Al2BN3, nanosheet; PET-MAD-S 1.6 (machine-learned potential); lowest optical phonon at the zone centre (negative if imaginary): 160.5 cm⁻¹
Fe4TeSO12 [#65]; HSEsol; net moment: 0.56 μB per atom
chalcopyrite TlCuSe2; PET-OMat-S (machine-learned potential); volume: 26.6 Å³ per atom [experiment: volume = 24.81 Å³/atom (diffraction)]
MoVN2 [#187], ε = +1.5% along [11-20], all other strain components zero; DFT-PBE; mean distance to the nearest neighbour: 2.116 Å; shortest distance from N to its first shell of neighbours: 2.102 Å; longest distance from N to its first shell of neighbours: 2.169 Å